Calculations on the Nb-W-Mo compound NbWMo4 (Cmmm, #65) with HSE06 hybrid DFT yield an average DOS within approximately ±0.2 eV of the Fermi level of 0.410 states/eV per atom, a G_VRH of 133.7 GPa, an E_Hill of 345.8 GPa, a Poisson's ratio (Voigt–Reuss–Hill average) of 0.294, an aggregate compressional wave velocity VP of 6.290 km s⁻¹ and a shear sound speed (polycrystalline) of 3.400 km s⁻¹.

Calculations on the Ta-Cu-Al compound Ta3CuAl2 (P2/m, #10) with HSE06 hybrid DFT yield an average DOS within approximately ±0.2 eV of the Fermi level of 0.390 states/eV per atom.

Calculations on ordered Mg0.6Zn0.4S0.6Se0.4 (R3m, #160) (at 2 GPa) with r2SCAN meta-GGA yield a volume per atom of 22 Å3/atom.

With SG4, we obtain for rutile germanium dioxide (-1% uniaxial strain along [001]) a volume per atom of 9 Å3/atom. Experiment gives unstrained GeO2 (P42/mnm) a volume of 9.26 Å³/atom (diffraction).

Calculations on the copper arsenide Cu2As (Fm-3m, #225) with PET-OMAD-S (machine-learned potential) yield a G_VRH of 26.56 GPa, an E_Hill of 73.93 GPa, an elastic stiffness constant C11 of 136.1 GPa, an elastic stiffness constant C12 of 102.5 GPa, an elastic stiffness constant C44 of 36.08 GPa and a Poisson's ratio (Voigt–Reuss–Hill average) of 0.392.

Calculations on Ti3VAl2N2 (P3m1) with WC (remark: doubtful: it includes the strain energy of another functional's geometry) yield an E_f of -1.3 eV per atom.

With HSEsol, we obtain for the yttrium manganese zinc carbide Y2MnZnC (P4/mmm, #123) a computed band gap of 0.0 eV.

With r2SCAN meta-GGA, we obtain for the chromium sulfide Cr5S4 (I4/m, #87) (remark: not the ground state; doubtful) an E_f of -0.7 eV per atom.

Calculations on the lithium lutetium niobium oxide LiLu2NbO6 (R3, #146) with optB86b-vdW (remark: doubtful: it includes the strain energy of another functional's geometry) yield an E_f of -3.2 eV per atom.

With DFT-LDA, we obtain for D022 Pd3Ta (I4/mmm, #139) (+3.6% uniaxial strain along [100]) a computed band gap of 0.0 eV.

Calculations on MoHfSe2Te2 (P-6m2, #187) with rVV10 yield a volume per atom of 26 Å3/atom.

With rVV10, we obtain for Ir4Se3SF4 (R3m, #160) a compression modulus of 57 GPa.

With DFT (PBEsol), we obtain for Nb5Ga (P2/m) (-1.5% uniaxial strain along [100]) (remark: doubtful: it relaxed to a cell whose proportions differ from the given one's by over 8%) a volume per atom of 17 Å3/atom.

Calculations on the titanium gallium silicide Ti4GaSi (I422, #97) with MACE-MPA-0 (machine-learned potential) yield a lowest Γ-point phonon frequency excluding acoustic modes (imaginary reported as negative) of 80.96 cm-1.

With r2SCAN meta-GGA, we obtain for the beryllium cadmium telluride Be4CdTe5 (I-4m2, #119) a volume per atom of 25 Å3/atom.

With WC, we obtain for the Nb-Ru compound NbRu2 (P-6m2, #187) a computed band gap of 0.0 eV.